{"compound": "CuO6PtSr3", "space_group": "C2/c", "system": "substitutional indium on the platinum site, 1/4 substitution", "method": "DFT-PBEsol", "remark": "not the ground state", "calculated width of the largest electronic gap close to E_F [eV]": 1.397, "calculated gap between the highest occupied and lowest unoccupied levels [eV]": 0.000}
{"compound": "AlAs2In5P4", "space_group": "P-4m2", "system": "substitutional gallium on the indium site (next to 4 As), 1/20 substitution", "method": "DFT-HSE06", "calculated width of the largest electronic gap close to E_F [eV]": 1.267, "calculated gap between the highest occupied and lowest unoccupied levels [eV]": 1.267}
{"compound": "4H-ZnS", "space_group": "P63mc", "system": "Hf substituting for Zn (site 2 of 2), 1 in 16", "method": "TM", "remark": "doubtful: the moment doesn't fit the electron count, so bands are partly filled on this k-mesh", "calculated width of the largest electronic gap close to E_F [eV]": 2.256, "calculated gap between the highest occupied and lowest unoccupied levels [eV]": 0.000, "experiment": "undoped ZnS (4H, P63mc): band gap = 3.85 eV"}
{"compound": "I6NbV", "space_group": "P-31m", "system": "neutral argon at an interstitial site, 24-atom host supercell", "method": "HSE06+D3(BJ)", "calculated width of the largest electronic gap close to E_F [eV]": 0.856, "calculated gap between the highest occupied and lowest unoccupied levels [eV]": 0.856, "total spin magnetic moment of the cell [μB]": 6, "maximum atom-resolved spin moment [μB]": 2.628}
{"compound": "AsGa4InP4", "space_group": "Imm2", "system": "substitutional germanium on the gallium site (site 3 of 4), 1/12 substitution", "method": "DFT-HSE06", "calculated width of the largest electronic gap close to E_F [eV]": 1.360, "calculated gap between the highest occupied and lowest unoccupied levels [eV]": 0.000}
{"compound": "MgO6Ta2", "space_group": "P42/mnm", "system": "substitutional sulfur on the oxygen site (site 2 of 2), 1/24 substitution", "method": "DFT-r2SCAN", "calculated width of the largest electronic gap close to E_F [eV]": 2.397, "calculated gap between the highest occupied and lowest unoccupied levels [eV]": 2.397, "experiment": "undoped MgO6Ta2 (P42/mnm): band gap = 4.28 eV (absorption edge in optical transmission)"}
{"compound": "alpha-F2Sn", "system": "neutral hydrogen at an interstitial site, 48-atom host supercell", "method": "DFT-HSE06", "remark": "doubtful: a hybrid seldom loses a moment, so this one has probably kept a false state from its start", "calculated width of the largest electronic gap close to E_F [eV]": 3.015, "calculated gap between the highest occupied and lowest unoccupied levels [eV]": 0.000, "total spin magnetic moment of the cell [μB]": 0.000, "maximum atom-resolved spin moment [μB]": 0.000}
{"compound": "hexagonal delafossite CuO2Sc", "method": "DD-PBE0", "calculated width of the largest electronic gap close to E_F [eV]": 3.885, "calculated gap between the highest occupied and lowest unoccupied levels [eV]": 3.885, "experiment": "CuO2Sc (phase not stated): optical gap = 3.3 eV"}
{"compound": "CuGaSiO4", "space_group": "I212121", "system": "Sb substituting for Si, 1 in 4", "method": "rev-vdW-DF2", "calculated width of the largest electronic gap close to E_F [eV]": 0.916, "calculated gap between the highest occupied and lowest unoccupied levels [eV]": 0.091}
{"compound": "AcN4VZn2", "space_group": "I-42m", "system": "neutral zinc antisite on the nitrogen site, 32-atom host supercell", "method": "DFT-PBEsol", "calculated width of the largest electronic gap close to E_F [eV]": 0.810, "calculated gap between the highest occupied and lowest unoccupied levels [eV]": 0.000}
{"compound": "CdK2O2", "space_group": "Pbcn", "method": "AM05", "calculated width of the largest electronic gap close to E_F [eV]": 1.509, "calculated gap between the highest occupied and lowest unoccupied levels [eV]": 1.509}
{"compound": "Ag2SnSe3", "space_group": "Fdd2", "method": "DFT-r2SCAN", "calculated width of the largest electronic gap close to E_F [eV]": 0.489, "experiment": "Ag2SnSe3 (phase not stated): band gap = 0.81 eV (293 K, photoelectric measurements)"}
{"compound": "Ge2InNaO6 pyroxene", "method": "HISS", "calculated width of the largest electronic gap close to E_F [eV]": 5.487, "calculated gap between the highest occupied and lowest unoccupied levels [eV]": 5.487}
{"compound": "NaCl-type SeSn", "method": "DFT-HSE06", "calculated width of the largest electronic gap close to E_F [eV]": 0.248, "calculated gap between the highest occupied and lowest unoccupied levels [eV]": 0.248, "experiment": "SeSn (Pnma): band gap = 0.9 eV (indirect)"}
{"compound": "MgC2", "space_group": "P42/mnm", "system": "Ba substituting for Mg, 1 in 8", "method": "DFT-HSE06", "calculated width of the largest electronic gap close to E_F [eV]": 3.346, "calculated gap between the highest occupied and lowest unoccupied levels [eV]": 3.346}
{"compound": "CdHgTe2", "space_group": "P3121", "system": "neutral tellurium vacancy defect, 36-atom host supercell", "method": "DD-PBE0", "calculated width of the largest electronic gap close to E_F [eV]": 1.291, "calculated gap between the highest occupied and lowest unoccupied levels [eV]": 1.291}
{"compound": "Br6GeRbSb", "space_group": "P312", "system": "neutral fluorine at an interstitial site, 27-atom host supercell", "method": "DD-RSH-CAM", "calculated width of the largest electronic gap close to E_F [eV]": 2.403, "maximum atom-resolved spin moment [μB]": 0.070}
{"compound": "Se2Si", "space_group": "P21/c", "method": "HSE06+D3(BJ)", "calculated width of the largest electronic gap close to E_F [eV]": 3.231, "calculated gap between the highest occupied and lowest unoccupied levels [eV]": 3.231, "experiment": "Se2Si (phase not stated): band gap = 2.4 eV"}
{"compound": "BrF6K", "space_group": "R-3m", "system": "substitutional sodium on the potassium site, 1/8 substitution", "method": "DD-RSH-CAM", "calculated width of the largest electronic gap close to E_F [eV]": 7.982, "calculated gap between the highest occupied and lowest unoccupied levels [eV]": 7.982}
{"compound": "Ag2O3", "space_group": "Fdd2", "method": "MGGAC", "calculated width of the largest electronic gap close to E_F [eV]": 0.832, "calculated gap between the highest occupied and lowest unoccupied levels [eV]": 0.832}
{"compound": "rhombohedral double perovskite Ba2BiO6Sb", "system": "substitutional phosphorus on the bismuth site, 1/4 substitution", "method": "DFT-HSE06", "calculated width of the largest electronic gap close to E_F [eV]": 2.443, "calculated gap between the highest occupied and lowest unoccupied levels [eV]": 2.443}
{"compound": "Ag6TaNbS8", "space_group": "P-4m2", "system": "neutral Nb-on-Ag antisite (site 2 of 3), 32-atom cell", "method": "HISS", "remark": "doubtful", "calculated width of the largest electronic gap close to E_F [eV]": 1.611}
{"compound": "Pb5Se7Sn2", "space_group": "P-1", "method": "DFT-HSE06", "calculated width of the largest electronic gap close to E_F [eV]": 0.245, "calculated gap between the highest occupied and lowest unoccupied levels [eV]": 0.245}
{"compound": "HfS6SnTi", "space_group": "R3", "system": "substitutional zirconium on the hafnium site, 1/4 substitution", "method": "HSE06+D3(BJ)", "calculated width of the largest electronic gap close to E_F [eV]": 0.978, "calculated gap between the highest occupied and lowest unoccupied levels [eV]": 0.978}
{"compound": "BrTeY", "space_group": "Pmmn", "method": "r2SCAN+D3(BJ)", "calculated width of the largest electronic gap close to E_F [eV]": 1.628, "calculated gap between the highest occupied and lowest unoccupied levels [eV]": 1.628}
{"compound": "InLa2O6Sc", "space_group": "P21/c", "system": "substitutional lead on the indium site, 1/4 substitution", "method": "DD-r2SCANH", "remark": "doubtful: a hybrid seldom loses a moment, so this one has probably kept a false state from its start", "calculated width of the largest electronic gap close to E_F [eV]": 2.898, "calculated gap between the highest occupied and lowest unoccupied levels [eV]": 0.000, "total spin magnetic moment of the cell [μB]": 0.000, "maximum atom-resolved spin moment [μB]": 0.000}
{"compound": "RbGeBr2I", "space_group": "P21/m", "system": "neutral Rb vacancy, 30-atom cell", "method": "DFT-HSE06", "calculated width of the largest electronic gap close to E_F [eV]": 2.101, "calculated gap between the highest occupied and lowest unoccupied levels [eV]": 0.764, "total spin magnetic moment of the cell [μB]": 1, "maximum atom-resolved spin moment [μB]": 0.162}
{"compound": "As4In7P3", "space_group": "R3", "method": "DFT-HSE06", "calculated width of the largest electronic gap close to E_F [eV]": 0.786, "calculated gap between the highest occupied and lowest unoccupied levels [eV]": 0.786}
{"compound": "Ge2STe", "space_group": "Cc", "system": "neutral Te vacancy, 32-atom cell", "method": "HISS+SOC", "calculated width of the largest electronic gap close to E_F [eV]": 0.510, "calculated gap between the highest occupied and lowest unoccupied levels [eV]": 0.510}
{"compound": "Ag2O7W2", "space_group": "P-1", "system": "substitutional vanadium on the tungsten site (5-fold site), 1/8 substitution", "method": "DFT-HSE06", "calculated width of the largest electronic gap close to E_F [eV]": 3.064, "calculated gap between the highest occupied and lowest unoccupied levels [eV]": 0.000}
{"compound": "BrCs5H4", "space_group": "C2/m", "system": "neutral hydrogen vacancy defect (site 2 of 2), 30-atom host supercell", "method": "DSH", "calculated width of the largest electronic gap close to E_F [eV]": 2.979, "calculated gap between the highest occupied and lowest unoccupied levels [eV]": 2.188, "total spin magnetic moment of the cell [μB]": 1, "maximum atom-resolved spin moment [μB]": 0.025}
{"compound": "GeSc2Se4", "space_group": "I41/amd", "method": "MS-PBEl", "calculated width of the largest electronic gap close to E_F [eV]": 0.947, "calculated gap between the highest occupied and lowest unoccupied levels [eV]": 0.947}